EAM (force field) gives Cu (Fm-3m) (biaxially strained by +1.5% in the (110) plane) an elastic strain energy of 3.828 meV atom⁻¹ and a mean in-plane stress σ_∥ (positive = tensile) of 3.420 GPa.
r²SCAN predicts that PdSiTe (F-43m) has a formation energy from the elements of 0.03 eV/atom.
MS2 predicts that In3NAsSb (P3m1) (+0.5% uniaxial deformation along [1-100]) has a density of electronic states g(E) within roughly 0.2 eV on either side of the Fermi level of 0.167 states/eV per atom.
vdW-DF3-opt2 gives BaSrCa2Bi2O (I4mm) (remark: without LO-TO splitting) a highest Γ-point phonon frequency of 291 1/cm.
rVV10 gives NiPtSe4 (C2/m) a formation energy from the elements of -0.29 eV/atom.
PBEsol predicts that NiNbTa (Fmmm) has a room-temperature resistivity of 55.6 μΩ-cm.
HISS gives Sn3NO4F3 (R3) (under 2.5 GPa) a computed min. direct gap of 2.976 eV.
r²SCAN gives Hg2Mg2Se3Te (R3m) (+2% (11-20) biaxial strain, out-of-plane dimension fixed) a mean distance to the closest neighbouring atom of 2.663 Å, a smallest first-neighbour distance of selenium of 2.612 Å and a longest Se–X distance (X = first-shell neighbor) of 2.731 Å.
PBEsol+U gives Bi2TmO4Br (P4/mmm) (biaxially strained by -0.75% in the (001) plane) (remark: doubtful: the run may have ended in a false, metastable or unconverged electronic or spin state) a density of electronic states g(E) within roughly 0.2 eV on either side of the Fermi level of 0.623 states/eV per atom, a spin polarization near the Fermi level of -89.66 % and a max. atomic spin moment m_s of 1.820 μ_B.
PBEsol+DMFT gives TiTaNb2N4 (P4mm) a largest lasting magnetic moment of any d shell in the paramagnetic regime of 0.094 μ_B and a largest instantaneous d-electron local moment of 1.590 μ_B.
r²SCAN predicts that SnPt2Rh (P4/mmm) has an a of 3.950 Å, a unit-cell parameter c of 4.061 Å, a density of 16.03 g/cm3, a mean distance to the closest neighbouring atom of 2.793 Å, a smallest first-neighbour distance of platinum of 2.793 Å and a longest Pt–X distance (X = first-shell neighbor) of 2.833 Å.
LDA predicts that PbSr2O4 (Pbam) (remark: doubtful: it includes the strain energy of another functional's geometry) has a formation energy from the elements of -2.50 eV/atom. In the lab, it shows a formation enthalpy of -1565 kJ/mol, or -2.317 eV/atom (powder, 298.15 K, isoperibol solution calorimetry in 6M HCl).
PET-OMat-S (machine-learned potential) predicts that ZnCoLa (P-6m2) has a lowest ω_opt(Γ) (< 0 if imaginary) of 83.29 1/cm.
RPA@r²SCAN predicts that CuGePS (R3m) has a formation energy from the elements of -0.32 eV/atom.
vdW-DF-cx predicts that TaTi3N (Pm-3m) has a formation energy from the elements of -0.90 eV/atom.
LDA gives GaFe2Y2 (Immm) (remark: doubtful: it includes the strain energy of another functional's geometry) a formation energy from the elements of -0.20 eV/atom.
r²SCAN+rVV10 gives SiSTe (R-3m) (biaxially strained by +1.5% in the (0001) plane) a density of electronic states g(E) within roughly 0.2 eV on either side of the Fermi level of 0.328 states/eV per atom, an elastic strain energy of 5.095 meV atom⁻¹ and a mean in-plane stress σ_∥ (positive = tensile) of 2.392 GPa.
PBEsol+D3(BJ)-ATM gives K3H2Br (P-3m1) a V/N of 24.9 A^3/atom.
rVV10 predicts that Hg3Sb2BrCl (P1) has a V/N of 34.1 A^3/atom.
PBEsol gives IrRu3Sc2 (R-3m) a V/N of 16.0 A^3/atom.
AM05 predicts that Zr3Ge3Ta2C2 (Fmmm) has a V/N of 16.2 A^3/atom.
r²SCAN+D3(BJ) gives AlGa3NAs3 (Pm) (biaxially strained by +1% in the (001) plane) a computed electronic band gap of 0.00 eV.
r²SCAN predicts that Ru3Ni2Al5 (P4/mmm) has a room-temperature resistivity of 13.0 μΩ-cm.
optB88-vdW predicts that ZrMoS4 (Pmmn) (+3.6% uniaxial strain along [100]) has a density of electronic states g(E) within roughly 0.4 eV on either side of the Fermi level of 0.621 states/eV per atom, an elastic strain energy of 10.63 meV atom⁻¹ and a uniaxial stress (+ tensile, − compressive) of 4.338 GPa.